Simulation summary

With PET-OMat-S (machine-learned potential), we obtain for LaWN2 (P4/mmm) a formation energy from the elements of -1.09 eV per atom. Calculations on rhombohedral ordered Ba1.5Sr1.5SnO (R-3m) (1 + 1 superlattice) with MACE-MPA-0 (machine-learned potential) yield a bulk elastic modulus of 45 GPa. With DFT-PBEsol, we obtain for FePdNi4 (P-3m1) (1 + 1 superlattice) a magnetization M of 0.90 μ_B/atom. Calculations on ZnCdAs4 (F222) (1 + 1 superlattice) with DFT (LDA) yield an average volume per atom of 22.0 A^3/atom. Calculations on monoclinic Co2Ni2In2BiSb (Pm) (2 + 2 superlattice) with DFT-PBEsol yield a density of states within about 0.4 eV of the Fermi energy of 0.747 states/eV per atom. Calculations on monoclinic NiIrGe2 (nickel iridium germanide) (P2_1/c) (2 + 2 superlattice) with DFT-r2SCAN yield an average distance from Ni to its 10 nearest neighbors of 2.617 Å and an average distance from Ir to its 10 nearest neighbors of 2.682 Å. Calculations on a freestanding sheet of NiO2 (nickel oxide) (two layers, turned 180°, O over O) with rVV10 yield an E_vac − E_CBM of 7.14 eV. With PET-MAD-S 1.6+D3(BJ) (machine-learned potential), we obtain for a freestanding sheet of BSe (two layers, parallel, Se over B) a bilayer binding energy of 0.343 J m-2. Calculations on orthorhombic Mo-Ir-Co compound MoIrCo2 (Amm2) with MACE-MPA-0 (machine-learned potential) yield a Debye temperature derived from elastic moduli of 455.0 K. Calculations on orthorhombic La2VWN4 (lanthanum vanadium tungsten nitride) (Pmma) (2 + 2 superlattice) with DFT-PBEsol yield a Debye temperature derived from elastic moduli of 535.2 K. When Ga2Se2Te (I41md) is measured, the volume is 28.26 Å³/atom (diffraction). With DFT-HSE06, we obtain for tetragonal Ga2Se2Te (I4_1md) an average volume per atom of 29.4 A^3/atom. With DFT-PBEsol, we obtain for orthorhombic CsAg2BrCl2 (Cmcm) a CBM effective mass of 0.38 m_0. Calculations on orthorhombic TiBrClI2 (Cmmm) (1 + 1 superlattice) with rev-vdW-DF2 (remark: doubtful: the gap is so narrow that the bands may be inverted) yield a CBM effective mass of 0.39 m_0. With DFT-r2SCAN, we obtain for monoclinic TiTaCN (C2/m) (remark: doubtful) a formation energy from the elements of -1.26 eV per atom. Calculations on tetragonal LaPd2SbAs (P4/nmm) with HISS+SOC yield a density of states within about 0.4 eV of the Fermi energy of 0.268 states/eV per atom. Calculations on trigonal ordered Sr0.5Ca0.5AgAs (P-3m1) with TASK yield a harmonic mean of the directional hole effective masses of 0.094 m_0. With DFT-PBEsol, we obtain for cubic Co8N (cobalt nitride) (Fm-3m) a density of states within about 0.4 eV of the Fermi energy of 1.081 states/eV per atom, a near-E_F spin polarization of -49.88 % and a largest single-site spin moment (m_max) of 1.911 μ_B. With optPBE-vdW, we obtain for rhombohedral AlSbGa2Se4Te2 (R3m) (1 + 1 superlattice) (remark: doubtful: it includes the strain energy of another functional's geometry) a formation energy from the elements of -0.38 eV per atom. Calculations on Co4Mn2GaSi (P4/nmm) (2 + 2 superlattice) with PET-OMat-S (machine-learned potential) yield a Voigt–Reuss–Hill shear modulus of 100.2 GPa, an aggregate Young's modulus Y (VRH) of 257.5 GPa, a ν_H of 0.285, a v_L (polycrystal) of 6.424 km/s, an aggregate shear-wave velocity V_S of 3.522 km/s and a Debye temperature derived from elastic moduli of 519.5 K. With DFT (LDA), we obtain for hexagonal HfS2 (hafnium sulfide) (P6_3/mmc) a density of states within about 0.4 eV of the Fermi energy of 0.271 states/eV per atom. With DFT-PBEsol, we obtain for tetragonal ordered SrCuAl0.5Ga0.5N (P4mm) (1 + 1 superlattice) a density of states within about 0.4 eV of the Fermi energy of 0.305 states/eV per atom. With DFT-r2SCAN, we obtain for D022 NbAl3 (I4/mmm) a formation energy from the elements of -0.49 eV per atom. With DFT-PBEsol, we obtain for tetragonal Sc-Co-Al compound ScCo2Al2 (I4/mmm) a density of states within about 0.4 eV of the Fermi energy of 0.693 states/eV per atom. In the lab, In0.5Ga0.5P (alloy, F-43m) shows an electron mass of 0.092 m_e (film, optically detected cyclotron resonance). Calculations on orthorhombic ordered In0.5Ga0.5P (Cmmm) (1 + 1 superlattice) with DFT-HSE06 (remark: doubtful) yield a CBM effective mass of 0.14 m_0.